ordered Cd0.5Zn0.5O [P3m1]
functional: PBE+D4
wavenumber of the lowest-lying optical phonon at the Brillouin zone centre (negative if imaginary): 62.82 cm-1

GaInSe3 [R32]
functional: MACE-MPA-0 (machine-learned potential)
atomic volume: 24 Å³/atom

Cu2BaO2 [I4_1/amd], -4.5% biaxial strain in the (100) plane, other dimensions held
functional: PBE
conduction-band effective mass: 0.32 m_e

C, 2D sheet, +0.5% uniaxial strain in its plane, at right angles to a shortest lattice vector
functional: rSCAN
remark: doubtful: the k-mesh, or the interpolation on it, may be too coarse; without LO-TO splitting
highest Γ-point phonon frequency: 1618 cm-1

Fe [Fm-3m]
functional: MACE-MPA-0 (machine-learned potential)
polycrystalline shear modulus in the Voigt-Reuss-Hill approximation: 75.61 GPa
Young's modulus E in the Hill approximation: 162.4 GPa
elastic modulus C11: 113.9 GPa
elastic modulus C12: 38.36 GPa
elastic modulus C44: 120.0 GPa
Poisson's ratio (Voigt–Reuss–Hill average): 0.074
experimental value: Fe (Im-3m): Young's modulus 211.4 GPa (293 K, soft), Poisson's ratio 0.29 (polycrystal, 295 K); Fe (α bcc, Im-3m): shear modulus 82 GPa

Al4HfC4 [P-3m1], on the lattice of Al4TiC4
functional: PBE
density of states within about 0.4 eV of the Fermi energy: 0.112 states/eV per atom

Al3Cu [I4/mmm]
functional: PET-MAD-S 1.6 (machine-learned potential)
atomic volume: 15 Å³/atom

NbO2 [C2/m], -1.5% uniaxial strain along [001]
functional: PET-OMAD-S (machine-learned potential)
atomic volume: 13 Å³/atom
experimental value: unstrained NbO2 (I41/a): volume 11.72 Å³/atom (diffraction)